Calculated properties

DFT (LDA) gives PbZrO3 in P4mm a V/N of 14.1 Å³ per atom. Experiment gives PbZrO3 (Pbam) a volume of 14.25 Å³/atom (300 K, diffraction).